Simulation summary

monoclinic PdNi3Ge4 in Pm, no. 6 (-1% uniaxial strain along [100]) was studied in LDA, where its DOS within ~0.2 eV of EF equals 0.324 states/eV per atom.
Within r²SCAN, tetragonal Sn3Ge2 in P4/mbm, no. 127 (+1% uniaxial strain along [110], other dimensions held) is found to have a DOS within ~0.2 eV of EF of 0.432 states/eV per atom, a strain energy of 0.318 meV atom⁻¹ and a uniaxial stress (+ tensile, − compressive) of 0.624 GPa.
Within PBE, monoclinic AgInSn in Cm, no. 8 (+2% biaxial strain in the (010) plane, other dimensions held) is found to have a DOS within ~0.2 eV of EF of 0.464 states/eV per atom and a mean in-plane stress σ∥ (positive = tensile) of 1.899 GPa.
Within PBEsol, tetragonal Mn2Rh3Au3 in P-4m2, no. 115 is found to have a DOS within ~0.2 eV of EF of 1.012 states/eV per atom, a spin polarization near the Fermi level of 34.60 % and a highest spin magnetic moment among all atomic sites of 3.792 μ_B.
MgCuO2 in Pmn21 was studied in PBEsol, where its DOS within ~0.2 eV of EF equals 0.666 states/eV per atom, its spin polarization near the Fermi level equals -50.08 % and its highest spin magnetic moment among all atomic sites equals 0.473 μ_B.
A sheet of PbGeCTe was studied in LDA, where its DOS within ~0.2 eV of EF equals 0.206 states/eV per atom.
tetragonal SrVP2 in I4/mmm, no. 139 was studied in PBE, where its DOS within ~0.2 eV of EF equals 0.566 states/eV per atom.
Within PBEsol, rhombohedral CuGaAl in R-3m, no. 166 is found to have a DOS within ~0.2 eV of EF of 0.287 states/eV per atom.
Within r²SCAN, monoclinic HfZrSiGe in Pm, no. 6 (+2% biaxial strain in the (001) plane, other dimensions held) is found to have a DOS within ~0.2 eV of EF of 0.306 states/eV per atom, a strain energy of 14.20 meV atom⁻¹ and a mean in-plane stress σ∥ (positive = tensile) of 6.208 GPa.
Within r²SCAN, BiSb3Se2Te4 in Imm2 (at 1.5 GPa) is found to have a DOS within ~0.2 eV of EF of 0.560 states/eV per atom.
Within LDA, monoclinic Sr2Pd2In in C2/c, no. 15 (+1.5% biaxial strain in the (100) plane) is found to have a DOS within ~0.2 eV of EF of 0.448 states/eV per atom.
orthorhombic TiVSi2 in Pmmm, no. 47 was studied in r²SCAN, where its DOS within ~0.2 eV of EF equals 0.646 states/eV per atom and its mean carrier speed at the Fermi energy equals 4.134 10⁵ m/s.
rock-salt indium mononitride in Fm-3m, no. 225 was studied in rev-vdW-DF2, where its DOS within ~0.2 eV of EF equals 0.015 states/eV per atom, its arithmetic mean of the Voigt and Reuss shear moduli equals 98.81 GPa, its VRH Young's modulus equals 247.6 GPa, its energy relative to wurtzite equals 168.0 meV atom⁻¹, its Poisson's ratio νH in the Hill approximation equals 0.253 and its speed of sound (longitudinal, polycrystalline) equals 5.985 km/s.
Within rVV10, CdPbSe2 in P4mm (at 2 GPa) is found to have a DOS within ~0.2 eV of EF of 0.201 states/eV per atom and a mean carrier speed at the Fermi energy of 4.779 10⁵ m/s.
Within PBE, LiAuF2 in P4/mmm (remark: doubtful) is found to have a DOS within ~0.2 eV of EF of 0.070 states/eV per atom.
cubic Al (aluminium) in Fm-3m, no. 225 was studied in r²SCAN, where its DOS within ~0.2 eV of EF equals 0.362 states/eV per atom and its mean carrier speed at the Fermi energy equals 15.39 10⁵ m/s.
Within r²SCAN, trigonal CoNiSbI in P3m1, no. 156 is found to have a DOS within ~0.2 eV of EF of 0.649 states/eV per atom and a mean carrier speed at the Fermi energy of 3.264 10⁵ m/s.
bcc elemental tantalum was studied in PBE, where its DOS within ~0.2 eV of EF equals 1.355 states/eV per atom, its mean carrier speed at the Fermi energy equals 5.841 10⁵ m/s, its ħω_p (directional average) equals 8.685 eV and its ρ0λ averaged over transport directions equals 4.303 10⁻¹⁶ Ω m². When it is measured, the plasma energy is 6.2 eV.
tetragonal CoFe in P4/mmm, no. 123 (on the lattice of CoPt) was studied in PBE, where its DOS within ~0.2 eV of EF equals 1.255 states/eV per atom, its mean carrier speed at the Fermi energy equals 2.933 10⁵ m/s, its spin polarization near the Fermi level equals -74.48 % and its highest spin magnetic moment among all atomic sites equals 2.805 μ_B. Experimentally, unstrained CoFe (Pm-3m) has an ordered moment of 2.9 μB (for Fe, ordered alloy, neutron diffraction and magnetometer).
rhombohedral PtMnSTe in R3m, no. 160 was studied in rev-vdW-DF2, where its DOS within ~0.2 eV of EF equals 0.444 states/eV per atom, its mean carrier speed at the Fermi energy equals 3.976 10⁵ m/s, its spin polarization near the Fermi level equals 52.08 % and its highest spin magnetic moment among all atomic sites equals 3.103 μ_B.
VNiP in F-43m (+1.2% shear strain between [001] and [110]) was studied in LDA, where its DOS within ~0.2 eV of EF equals 0.893 states/eV per atom, its mean carrier speed at the Fermi energy equals 1.775 10⁵ m/s, its spin polarization near the Fermi level equals 57.44 % and its highest spin magnetic moment among all atomic sites equals 1.429 μ_B.
Within LDA, trigonal CoCuSbP in P3m1, no. 156 is found to have a DOS within ~0.2 eV of EF of 0.514 states/eV per atom and a mean carrier speed at the Fermi energy of 5.183 10⁵ m/s.
orthorhombic Sr3Fe2O5 in Immm, no. 71 (+1% biaxial strain in the (001) plane) was studied in r²SCAN, where its DOS within ~0.2 eV of EF equals 0.237 states/eV per atom, its spin polarization near the Fermi level equals -41.80 % and its highest spin magnetic moment among all atomic sites equals 2.908 μ_B. As measured, unstrained Sr3Fe2O5 (Immm) has an ordered moment of 2.76 μB (for Fe, 1.4 K, neutron powder diffraction).
Within SCAN, rhombohedral HgScF4 in R-3m, no. 166 is found to have a DOS within ~0.2 eV of EF of 0.148 states/eV per atom.
Within PBEsol, tetragonal SrAl2PbO6 in P4/mmm, no. 123 (at 2 GPa) is found to have a DOS within ~0.2 eV of EF of 0.530 states/eV per atom.
orthorhombic Sr2PtO2S2 in Imm2, no. 44 (at 6 GPa) was studied in PBE (remark: doubtful), where its DOS within ~0.2 eV of EF equals 0.103 states/eV per atom.
Within PBE, a sheet of Sn4Se3S3Te2 is found to have a DOS within ~0.2 eV of EF of 0.228 states/eV per atom.
Within LAK, rhombohedral ZrNbCN in R3m, no. 160 is found to have a DOS within ~0.2 eV of EF of 0.349 states/eV per atom and a mean carrier speed at the Fermi energy of 6.314 10⁵ m/s.
CaPbNb2O6 in P4mm was studied in PBE, where its DOS within ~0.2 eV of EF equals 0.303 states/eV per atom.
Within PBE, monoclinic cobalt monogermanide (+4.5% shear strain between [010] and [100]) is found to have a DOS within ~0.2 eV of EF of 0.578 states/eV per atom, a strain energy of 8.268 meV atom⁻¹ and a shear stress σs of 4.380 GPa.
Within LDA, PtNi3AuZn3 in P-4m2 (remark: doubtful: the average over energy may be far from the value at the Fermi level itself, and can even change the other way) is found to have a DOS within ~0.2 eV of EF of 0.668 states/eV per atom.
Within PBEsol, tetragonal CeCu2SiGe in I4mm, no. 107 (+0.8% biaxial strain in the (100) plane) (remark: doubtful) is found to have a DOS within ~0.2 eV of EF of 1.096 states/eV per atom and a spin polarization near the Fermi level of 50.72 %.